First-principles data

Q: What does PET-MAD-S 1.6 (machine-learned potential) give for ordered LiIn0.5Al0.5 (Fm-3m) (lattice fixed to that of Li2AgAl)?
A: The bulk modulus K is 59 GPa.

Task: estimate the ADP (force field) result for Nb7Zr (P2/m).
Answer: bulk modulus K 131 GPa

Task: estimate the SevenNet-0 (machine-learned potential) result for MgCd2Zn5Se8 (P3m1).
Answer: bulk modulus K 51 GPa

In experiments on ScN (Fm-3m), the bulk modulus is 221 GPa (powder, synchrotron XRD in a diamond anvil cell to 53.9 GPa).
Task: estimate the rev-vdW-DF2 result for rock-salt ScN (Fm-3m).
Answer: bulk modulus K 209 GPa

Q: What does MACE-MPA-0 (machine-learned potential) give for ordered In0.5Ga0.5N (P3m1)?
A: The bulk modulus K is 117 GPa.

Task: estimate the DFT (PBEsol) result for CuNaS (P4/nmm) (lattice fixed to that of NaCuSe).
Answer: bulk modulus K 20 GPa

Q: What does DFT (PBEsol) give for CdK2Sb2Zn (P-6m2)?
A: The bulk modulus K is 25 GPa.

In the lab, N4Si3 (Fd-3m) shows a bulk modulus of 290 GPa (cubic spinel (gamma), powder).
Q: What does PET-OMat-S (machine-learned potential) give for gamma-N4Si3?
A: The bulk modulus K is 302 GPa.